First-principles data

Nb4 O5 [P4₂/nmc, #137], -2.4% equibiaxial strain in (110) / GGA-PBEsol / DOS near EF (about ±0.4 eV) 0.279 states/eV per atom / energy difference ΔE with respect to the unstrained lattice 19.96 meV/atom / average of the two in-plane principal stresses (tension taken as positive) -11.43 GPa
Al1 Ir2 Zn1 [P4₂/mmc, #131] / HSE / computed energy gap 0.00 eV
W4Ge3Si5 [Cm], +1.2% biaxial strain in the (010) plane / PET-MAD-S 1.6 (machine-learned potential) / energy difference ΔE with respect to the unstrained lattice 5.636 meV/atom / average of the two in-plane principal stresses (tension taken as positive) 5.420 GPa
Cu2 Ir1 Mo4 Rh1 [P4/mmm, #123], (001) biaxial strain, ε∥ = -4.5%, ε⊥ = 0 / LDA / computed energy gap 0.00 eV
Br4 Cl2 Ge3 [P3̄m1, #164], +1.2% equibiaxial strain in (0001) / LDA / computed energy gap 2.06 eV
Ba3Ag3Cd2InGe6 [F222] / r²SCAN / DOS near EF (about ±0.4 eV) 0.245 states/eV per atom
MnGe [P213], +1% biaxial strain in the (111) plane / PBEsol+DMFT / computed energy gap 0.00 eV; vs experimental value: unstrained MnGe (P213): band gap 0 eV (a metal, no gap)
Fe1 Pt2 Zn1 [Pmmm, #47], spiral order, spins rotating in 120° steps / GGA-PBEsol / net magnetization 0.00 μ_B/atom
GeS [P21/m] / r²SCAN+rVV10 / Hill shear modulus 23.80 GPa / VRH Young's modulus 55.68 GPa
As2 Ga1 P3 Sb4 [Cm, #8] / PET-MAD-S 1.6 (machine-learned potential) (remark: without LO-TO splitting) / highest Γ-point phonon frequency 317 cm⁻¹
As3 Au1 O6 [C2/m, #12], pressure: 2 GPa / GGA-PBEsol / threshold energy for strong absorption (10 per micrometer) 2.812 eV / optical reflectivity at a wavelength of 589 nm 20.82 % / RI at 589 nm 2.655 / absorption index k at 589 nm 0.232 / RI at 193 nm 2.060 / absorption index k at 193 nm 1.023
Y6WO12 [R-3], +2% uniaxial strain along [0001], other dimensions held / HSE12s / computed energy gap 4.85 eV
C12H14Ru [P212121], at 4.5 GPa / PET-OMAD-S+D3(BJ) (machine-learned potential) (remark: without LO-TO splitting) / highest Γ-point phonon frequency 3160 cm⁻¹
Cr4 Mo1 Ta1 Ti2 [Pmmm, #47] / MACE-MPA-0 (machine-learned potential) (remark: without LO-TO splitting) / highest Γ-point phonon frequency 239 cm⁻¹
Mn1 Se1 [P6₃/mmc, #194] / SOGGA (remark: not the ground state) / single-crystal elastic constant C12 31.61 GPa / single-crystal elastic constant C13 27.12 GPa / single-crystal elastic constant C33 91.20 GPa / single-crystal elastic constant C44 45.63 GPa / largest single-site spin moment (m_max) 3.491 μB / Poisson's ratio (Voigt–Reuss–Hill average) 0.213
IrCo5Pt2 [Amm2] / r²SCAN / V/N 12.6 Å^3/atom
Fe2 Ge1 Mn2 Sc4 Si3 [Pm, #6], +3% equibiaxial strain in (010) / r²SCAN / V/N 16.7 Å^3/atom
In2HfBr2I4 [C2/m] / GGA-PBEsol / computed direct band gap 1.930 eV
Lu1 Nb1 S4 [C2/c, #15] / r²SCAN / direction-averaged hole mass mh (harmonic mean) 0.434 m0
Föppl-structure LiO, +1.5% [11̄00] uniaxial strain / r²SCAN / average electron effective mass 0.93 m0
MgIr2Sn2 [Pmmn] / GGA-PBEsol / bulk modulus B 140 GPa
Ag1 Ga1 Se2 [Ibam, #72] / HSE06+D3 / V/N 23.5 Å^3/atom; vs experimental value: Ag1 Ga1 Se2 (I-42d): volume 24.42 Å³/atom (diffraction)
MgHg2S3 [Cc], -2.4% uniaxial strain along [010] / HSE / largest S–ligand distance in the first coordination shell 2.561 Å / mean transverse strain ε_trans 0.820 %
Cd4MnSe4Te [I-4] / GGA-PBEsol (remark: doubtful: the gap is so narrow that the bands may be inverted) / average electron effective mass 0.03 m0